Calculations on ZrS2Br2 (#12) with r2SCAN+D3(BJ) yield a theoretical minimum direct band gap of 1.705 eV. With HSE06, we obtain for chalcostibite CuSbS2 (Pnma) (-3.6% uniaxial strain along [010], other dimensions held) a theoretical minimum direct band gap of 2.044 eV, a strain energy of 9.531 meV per atom and a uniaxial stress (tension positive) of -4.086 GPa. In experiments on unstrained CuSbS2 (orthorhombic chalcostibite, Pnma), the smallest direct gap is 1.41 eV (powder, UV-VIS-NIR diffuse reflectance). With HISS, we obtain for PbZrN2 (#166) a theoretical minimum direct band gap of 1.962 eV and a harmonic mean of the directional hole effective masses of 0.310 mₑ. Calculations on BeHg4Te5 (#82) ((001)-plane biaxial strain: +0.8%) with HSE06 yield a theoretical minimum direct band gap of 0.595 eV. Calculations on In2O3 (#36) ((001)-plane biaxial strain: +1.5%) with r2SCAN+rVV10 yield a theoretical minimum direct band gap of 1.636 eV. In experiments on unstrained In2O3 (Ia-3), the band gap is 2.7 eV. Calculations on wolframite-type InVO4 (#13) ((001)-plane biaxial strain: +2.4%) with HSE06 yield a theoretical minimum direct band gap of 3.010 eV. Calculations on KHg2F5 (Immm) with vdW-DF-cx yield a theoretical minimum direct band gap of 2.069 eV. Calculations on CdI2-type SiS2 (P-3m1) with HSE06+D3 yield a theoretical minimum direct band gap of 2.913 eV. With GW (G0W0@PBE), we obtain for BaPd2S4 (#11) ((001)-plane biaxial strain: -0.8%) a theoretical minimum direct band gap of 1.661 eV. Calculations on CaBi2GeO6 (#146) with PBEsol yield a theoretical minimum direct band gap of 3.078 eV. With evGW@r2SCAN, we obtain for C8H26Al2N4 (#2) (under 6 GPa) a theoretical minimum direct band gap of 6.910 eV. With PBEsol, we obtain for Cd4GeSiO8 (#10) a theoretical minimum direct band gap of 0.809 eV. With HSE06, we obtain for AuGa3As2Se2 (P-4m2) a theoretical minimum direct band gap of 0.364 eV and a harmonic mean of the directional hole effective masses of 0.104 mₑ. Calculations on FeAl2 (Fddd) with LMBJ yield a theoretical minimum direct band gap of 0.792 eV. With GW (G0W0@r2SCAN), we obtain for CsAuC2 (P42/mmc) a theoretical minimum direct band gap of 3.481 eV. Calculations on Pb3CdSeTe3 (#8) ((001)-plane biaxial strain: +1%) with GLLB-SC yield a theoretical minimum direct band gap of 1.445 eV. With B3LYP, we obtain for Mg2ZnHg9S6Te6 (#8) a theoretical minimum direct band gap of 0.610 eV. With HSE06, we obtain for Ag2CdSnTe4 (#121) (under uniaxial strain of +2% in the [001] direction, other dimensions fixed) a theoretical minimum direct band gap of 0.529 eV. With HSE06, we obtain for CuNCO (#8) (under uniaxial strain of +3.6% in the [010] direction, other dimensions fixed) a theoretical minimum direct band gap of 4.307 eV. Calculations on YLiO2 (#194) with SCAN yield a theoretical minimum direct band gap of 3.791 eV. Calculations on delafossite CuAlO2 (#166) (+1% uniaxial strain parallel to [1-100]) with HSE06 yield a theoretical minimum direct band gap of 4.010 eV, a strain energy of 0.587 meV per atom and a uniaxial stress (tension positive) of 2.829 GPa. With HISS, we obtain for C24H16 (#4) (under 2 GPa) a theoretical minimum direct band gap of 1.403 eV and a harmonic mean of the directional hole effective masses of 1.986 mₑ. When C24H16 (P21) is measured, the optical gap is 2.21 eV (film, UV-vis absorption onset). Calculations on Na2LiAsSe4 (#82) with PBEsol yield a theoretical minimum direct band gap of 0.827 eV. Calculations on CaPtO3 (#182) with r2SCAN yield a theoretical minimum direct band gap of 2.684 eV.